Computed values

paramelaconite (Cu<sub>4</sub>O<sub>3</sub>) by MS2 -> spin magnetic moment of Cu 0.63 μB; vs experiment: ordered moment 0.46 μB (single crystal, for Cu, single-crystal neutron diffraction)
wolframite InTaO<sub>4</sub> by r2SCAN+D3 -> isotropic shear modulus 76.9 GPa, aggregate Young's modulus 204 GPa, orientation-averaged Poisson's ratio 0.324, elastic tensor component C<sub>11</sub> 277 GPa, elastic tensor component C<sub>12</sub> 161 GPa, elastic tensor component C<sub>13</sub> 159 GPa
TlBiTe<sub>2</sub> (R-3m) by PBE -> length of lattice vector a 4.585 Å, lattice constant c 23.926 Å; vs experiment: a = 4.527 Å (X-ray diffraction)
Ca<sub>4</sub>PrO(BO<sub>3</sub>)<sub>3</sub> (Cm) by r2SCAN -> ε<sub>inf</sub> 3.05